Simulation summary

1. yttrium orthotantalate (YTaO4) [P-4m2, no. 115]: WC (remark: doubtful: it includes the strain energy of another functional's geometry) E_f -3.14 eV atom⁻¹; vs measured: YTaO4 (M' monoclinic, P2/c): formation enthalpy -3.571 eV/atom (powder, 298 K, oxide melt solution calorimetry with literature oxide enthalpies)
2. MoS4Ta [P-6m2, no. 187]: rVV10 E_f -1.05 eV atom⁻¹
3. MoP3SbW [Cm, no. 8]: PET-MAD-S 1.6 (machine-learned potential) E_f -0.25 eV atom⁻¹
4. AlAs2GaIn2Sb2 [Fmm2, no. 42]: DFT (PBEsol) E_f -0.15 eV atom⁻¹
5. AgAu [P-6m2, no. 187]: DFT (PBE) E_f -0.04 eV atom⁻¹; vs measured: Ag0.5Au0.5 (alloy, Fm-3m): formation enthalpy -0.95 kcal/mol, or -0.0412 eV/atom (solid solution)
6. CO8Si3 [C2, no. 5]: DFT (PBEsol) E_f -2.37 eV atom⁻¹
7. Au2InPdSn [P3m1, no. 156]: DFT (PBE) E_f -0.22 eV atom⁻¹
8. Co2La3 [R-3, no. 148]: SCAN (remark: doubtful: it includes the strain energy of another functional's geometry) E_f 0.04 eV atom⁻¹